Calculated properties

Compound & Space group & Case & lab value & Method & Remark & Result \\
\hline
TiN & - & under biaxial strain of +1.5% in the (001) plane & - & PET-MAD-S 1.6 (machine-learned potential) & - & E$_{strain}$ 7.721 meV atom⁻¹; mean in-plane stress σ$_∥$ (positive = tensile) 8.330 GPa \\
CdZn4O5 & I-4m2 & - & - & HSE06 & - & calculated bandgap energy 1.90 eV \\
Sc2Se & P63mc & - & - & r2SCAN & - & E$_{form}$ -1.15 eV/atom \\
NiCuAl$_2$ & P$\bar{6}$m2, hexagonal & - & - & LDA & - & E$_{form}$ -0.32 eV/atom \\
TiVC & P4/nmm & - & - & PBEsol & - & volume 11.4 Å³ per atom \\
L12 Ag$_3$In & - & uniaxial strain ∥ [111]: -1% & unstrained Ag3In (Pm-3m): volume 17.79 Å³/atom (diffraction) & PET-OMAD-S (machine-learned potential) & - & volume 17.7 Å³ per atom \\
Pb2Fe2OS2F2 & I4/mmm & at 2 GPa & - & HISS & doubtful & calculated bandgap energy 2.35 eV \\
Mg$_3$ZnO$_4$ & C2/m, monoclinic & under biaxial strain of -1.5% in the (100) plane & - & PET-OMAD-S (machine-learned potential) & - & directionally averaged lattice thermal conductivity κ$_L$ at 300 K 14.34 W/(m K); mean phonon thermal conductivity κ$_{ph}$ at 300 K, excluding phonon-isotope scattering 15.00 W/(m K) \\
MgCdSn2P4 & I-4 & - & - & PET-OMAD-S (machine-learned potential) & - & Hill shear modulus 28.17 GPa; polycrystalline Young's modulus (Hill) 72.98 GPa; frequency of the highest optical mode at Γ in the computed cell 359.6 cm^-1; ΔE$_{mix}$ vs. I$\bar{4}$2d CdSnP$_2$ and I$\bar{4}$2d MgSnP$_2$ 0.023 meV atom⁻¹; Hill-averaged Poisson ratio 0.295; polycrystalline longitudinal elastic wave velocity v$_l$ 4.835 km/s \\
Ru$_5$Cu$_3$ & Amm2, orthorhombic & - & - & PBEsol & - & lowest zone-center optical phonon frequency (negative if imaginary) 96.93 cm^-1; dimensionless electron–phonon coupling λ$_{el}$-ph 0.634; electron mean free path (EMFP) at 300 K 2.113 nm \\
Ti$_3$Mo$_5$ & Amm2, orthorhombic & - & - & HSE06 & - & E$_{form}$ -0.05 eV/atom \\
ScIn$_2$AlN$_4$ & R$\bar{3}$m, rhombohedral & - & - & PBEsol & - & a 3.163 Å; lattice constant c 30.86 Å; crystal density 6.663 g/cm3; average nearest-neighbor distance 2.201 Å; shortest Sc nearest-neighbour distance 2.212 Å; longest Sc–X distance (X = first-shell neighbor) 2.212 Å \\
YRuIn$_5$ & P4/mmm, tetragonal & - & - & r2SCAN & - & volume 22.9 Å³ per atom \\
MgLa2SiO6 & R-3 & - & - & LDA+U & - & C$_{13}$ 110.6 GPa; C$_{33}$ 383.9 GPa; C$_{44}$ 95.73 GPa; Hill-averaged Poisson ratio 0.382; polycrystalline longitudinal elastic wave velocity v$_l$ 6.208 km/s; transverse elastic wave velocity in the polycrystal 2.710 km/s \\
Co9Al2Ga & Immm & - & - & rev-vdW-DF2 & - & D(E) averaged from about 0.4 eV below to about 0.4 eV above E$_F$ 1.204 states/eV per atom; spin polarization P close to the Fermi level -63.30 %; largest on-site spin moment 1.623 Bohr magnetons \\
HfScCu & I4mm, tetragonal & - & - & r2SCAN & - & crystal density 8.381 g/cm3; average nearest-neighbor distance 2.806 Å; a 3.174 Å; lattice constant c 11.29 Å; mean Sc-site bond distance (CN = 13) 3.095 Å \\
Sn$_3$S$_2$Se & Cmcm, orthorhombic & - & - & TASK & - & calculated bandgap energy 0.50 eV \\
AlAuOSe & Cmme, orthorhombic & - & - & HSE06 & - & calculated bandgap energy 0.00 eV \\
A15 V3Pt & Pm-3n & +0.75% uniaxial strain along [110] & - & MEAM (force field) & - & lowest zone-center optical phonon frequency (negative if imaginary) 101.4 cm^-1 \\
NbRu$_3$ & I4/mmm, tetragonal & - & - & PBEsol & - & 300 K lattice-scattering resistivity in the basal plane 16.60 μΩ-cm; phonon-limited electrical resistivity ρ$_c$ at 300 K 14.42 μΩ-cm; dimensionless electron–phonon coupling λ$_{el}$-ph 0.719; electron mean free path (EMFP) at 300 K 4.084 nm \\
BaMnRhP2 & I-4m2 & - & - & PBEsol & - & C$_{33}$ 109.3 GPa; C$_{44}$ 46.11 GPa; Hill-averaged Poisson ratio 0.257; polycrystalline longitudinal elastic wave velocity v$_l$ 5.109 km/s; transverse elastic wave velocity in the polycrystal 2.920 km/s; elastic Debye temperature θ$_D$ 365.2 K \\
RbYLuF7 & Amm2 & on the lattice of CsYLuF7 & - & HSE12 & - & calculated bandgap energy 9.26 eV \\
YAlO3 & R-3c & +2.4% biaxial strain in the (0001) plane, other dimensions held & - & HSE06 & - & calculated bandgap energy 6.53 eV \\
CuPS3 & P42/mnm & - & - & PBEsol+U & - & volume 20.5 Å³ per atom \\
B4N2AsP & Pm & at 4.5 GPa & - & r2SCAN & - & volume 8.9 Å³ per atom \\
Sc$_2$GaAlN$_4$ & P4/mmm, tetragonal & - & - & r2SCAN & - & effective mass of electrons 0.31 mₑ \\
MgNi$_3$Ag$_2$ & P$\bar{3}$m1, trigonal & in the unit cell of MgPd$_3$Ag$_2$ & - & HSE06 & - & lowest zone-center optical phonon frequency (negative if imaginary) 68.88 cm^-1 \\
RbZnAs & P-6m2 & - & - & HSE06 & - & calculated smallest direct gap 1.087 eV \\
TaNb$_3$S$_8$ & R3m, rhombohedral & - & - & rVV10 & - & E$_{form}$ -1.17 eV/atom \\
La$_2$Au & Fm$\bar{3}$m, cubic & - & - & SevenNet-0 (machine-learned potential) & - & Hill shear modulus 6.82 GPa; polycrystalline Young's modulus (Hill) 19.47 GPa; C$_{11}$ 64.19 GPa; C$_{12}$ 34.85 GPa; C$_{44}$ 3.85 GPa; Hill-averaged Poisson ratio 0.427 \\
Pb$_2$TeSe$_4$S$_2$ & C2, monoclinic & - & - & rVV10 & without LO-TO splitting & highest Γ-point phonon frequency 251 cm^-1 \\
K$_2$LiIrBr$_6$ & P$\bar{3}$m1, trigonal & - & - & rev-vdW-DF2 & - & E$_{form}$ -1.36 eV/atom \\